Computed values

Q: What does r2SCAN+rVV10 give for chromium silicon tritelluride [R3̄] (+2.4% uniaxial strain along [1-100])?
A: The magnetic moment is 0.60 μB/atom.
Experimentally, unstrained CrSiTe3 (R-3) has a saturation moment per atom of 0.56 μB (single crystal, 2 K, vibrating sample magnetometry).

Task: estimate the PET-OMat-S+D3(BJ) (machine-learned potential) result for MgHgZn3S5 [R3m].
Answer: stiffness matrix element C44 21.73 GPa, polycrystalline Poisson's ratio ν (Hill average) 0.336, aggregate compressional wave velocity VP 4.699 km/s, polycrystalline transverse sound velocity 2.335 km/s and Debye temperature derived from elastic moduli 281.8 K

Q: What does AM05 give for CuGe₂P₃ [Imm2]?
A: The mean atomic volume is 19.4 A^3/atom.

Q: What does DFT (LDA) give for Ti3Ir2CuGa2Al [Amm2]?
A: The density of states within about 0.2 eV of the Fermi energy is 0.438 states/eV per atom.

Task: estimate the optB86b-vdW result for Cu3Ti-type Cu₃Sn (+1.6% biaxial strain in the (001) plane).
Answer: density of states within about 0.2 eV of the Fermi energy 0.257 states/eV per atom

Task: estimate the DFT-r2SCAN result for Ti₂Ag intermetallic [I4/mmm].
Answer: mass per unit volume 6.598 g/cm^3, average nearest-neighbor distance 2.830 Å, a 2.942 Å, lattice parameter c 11.84 Å and average of the 12 shortest interatomic distances from the Ag site 2.918 Å
Experimentally, it has a = 2.95 Å (MoSi2 type (C11b)).

Task: estimate the RS-DDH result for Rb₂PdOSe [Imm2] (+3.6% shear strain between [010] and [001]).
Answer: calculated direct gap Eg,dir 3.204 eV

Task: estimate the DFT-PBEsol result for Sr₆SeTe₃S₂ [C2] (remark: doubtful).
Answer: electron band mass 0.38 m_e

Task: estimate the DFT (LDA) result for Ga2AlBP4 [P-42m] (on the lattice of Ga2AlBAs4).
Answer: calculated band gap 0.89 eV

Task: estimate the PBEsol+U result for lithium hexafluorotantalate [C2/m] (remark: doubtful).
Answer: electron band mass 6.84 m_e

Q: What does DFT-r2SCAN give for Cs₂KRbAu₄Se₄ [Imm2]?
A: The maximum first-shell bond length around selenium is 2.442 Å.

Task: estimate the DFT-r2SCAN result for Mn₄TlAl intermetallic [Cmmm].
Answer: density of states within about 0.2 eV of the Fermi energy 0.924 states/eV per atom

Q: What does DFT-PBEsol give for Rb₂TeS₂ [Cmc2₁]?
A: The calculated band gap is 0.99 eV.

Task: estimate the DFT (LDA) result for MgCd₂Zn₂Te₅ (magnesium cadmium zinc telluride) [Imm2].
Answer: mean atomic volume 30.9 A^3/atom

Task: estimate the DFT-r2SCAN result for Nb₃Mo₂Ru intermetallic [P4/mmm].
Answer: mean atomic volume 16.4 A^3/atom

Q: What does DFT (LDA) give for Ca₃InO (calcium indium oxide) [Pm3̄m] (at 6 GPa)?
A: The mean atomic volume is 19.8 A^3/atom.

Q: What does DFT-r2SCAN give for Sc₃CuGa₂AlGe₂ [Amm2]?
A: The mass per unit volume is 5.497 g/cm^3, the average nearest-neighbor distance is 2.601 Å, the a is 3.937 Å, the unit-cell parameter b is 11.80 Å, the lattice parameter c is 6.633 Å and the average of the 9 shortest interatomic distances from the Cu site is 2.592 Å.

Task: estimate the r2SCAN+SOC result for YZrP₂ (yttrium zirconium phosphide) [R3̄m].
Answer: density of states within about 0.2 eV of the Fermi energy 0.378 states/eV per atom and Fermi velocity averaged over the Fermi surface 6.393 10⁵ m/s

Task: estimate the DFT-r2SCAN result for Al₃AsSb₂ [P3m1] (at 1 GPa) (remark: without LO-TO splitting).
Answer: highest optical phonon frequency at Γ 368 cm-1

Task: estimate the DFT-HSE06 result for CaAgCuSi₂ (calcium silver copper silicide) [I4̄m2].
Answer: B0 85 GPa

Q: What does DFT-HSE06 give for TaMo₄ intermetallic [I4/m] (+2.4% biaxial strain in the (001) plane) (remark: without LO-TO splitting)?
A: The highest optical phonon frequency at Γ is 252 cm-1.

Q: What does DFT-PBEsol give for Zn₄SSe₂Te [I4̄2m]?
A: The B0 is 64 GPa.

Q: What does DFT-HSE06 give for fluorite-type LaH2 [Fm-3m] (+1% biaxial strain in the (110) plane)?
A: The calculated band gap is 0.00 eV.
When unstrained LaH2 (Fm-3m) is measured, the band gap is 0 eV (metallic, no gap).

Task: estimate the DFT-PBEsol result for AgScZr2 [P4mm].
Answer: softest optical mode frequency at q = 0 (negative if unstable) 97.33 cm-1, ρph(300 K) in the ab plane 52.68 uOhm cm, 300 K lattice-scattering resistivity along c 66.60 uOhm cm, dimensionless electron–phonon coupling λel-ph 0.676 and electron mean free path (EMFP) at 300 K 2.770 nm

Task: estimate the DFT-PBEsol result for ScCd₃AlO₆ (scandium cadmium aluminum oxide) [R3m].
Answer: softest optical mode frequency at q = 0 (negative if unstable) 25.77 cm-1

Task: estimate the AM05 result for Pd₂Co₃In₃ intermetallic [P6̄2m].
Answer: density of states within about 0.2 eV of the Fermi energy 1.283 states/eV per atom, spin polarization near EF -71.72 % and highest spin moment of any atom 1.410 μ_B

Q: What does DFT-PBEsol give for La₄O₄TeS [Cmmm]?
A: The G_Hill is 29.77 GPa, the Young's modulus (Voigt–Reuss–Hill average) is 78.91 GPa, the polycrystalline Poisson's ratio ν (Hill average) is 0.325, the aggregate compressional wave velocity VP is 4.264 km/s and the polycrystalline transverse sound velocity is 2.170 km/s.

Q: What does HSE06+D3(BJ) give for 3R-TaS2 [R3m] (+2% biaxial strain in the (0001) plane, other dimensions held)?
A: The density of states within about 0.2 eV of the Fermi energy is 0.623 states/eV per atom, the Fermi velocity averaged over the Fermi surface is 3.289 10⁵ m/s, the energy difference ΔE with respect to the unstrained lattice is 13.35 meV per atom and the half-trace of the in-plane stress tensor (compression negative) is 5.682 GPa.

Q: What does DFT-HSE06 give for potassium zirconium fluoride [P3̄1m]?
A: The stiffness matrix element C33 is 40.63 GPa, the stiffness matrix element C44 is 19.46 GPa, the polycrystalline Poisson's ratio ν (Hill average) is 0.303, the aggregate compressional wave velocity VP is 4.152 km/s, the polycrystalline transverse sound velocity is 2.205 km/s and the Debye temperature derived from elastic moduli is 277.0 K.

Task: estimate the DFT-r2SCAN result for Sr2SnO4 [Cmce] (at 5 GPa).
Answer: calculated band gap 4.01 eV
When Sr2SnO4 (Cmce) at ambient pressure is measured, the optical gap is 4.6 eV (roughly, at an unstated temperature, by optical absorption).

Q: What does DFT-r2SCAN give for Zn₃PdAg intermetallic [C2/c] (at 5 GPa)?
A: The a is 4.580 Å, the unit-cell parameter b is 13.86 Å, the lattice parameter c is 4.683 Å, the mass per unit volume is 9.637 g/cm^3, the average nearest-neighbor distance is 2.623 Å and the minimum first-shell coordination distance d_min of Zn is 2.595 Å.

Q: What does DFT-r2SCAN give for SrAlO₃ (strontium aluminum oxide) [Pm3̄m] (+4.5% shear strain between [110] and [001])?
A: The density of states within about 0.2 eV of the Fermi energy is 0.710 states/eV per atom, the energy difference ΔE with respect to the unstrained lattice is 5.418 meV per atom and the shear stress σs is 3.684 GPa.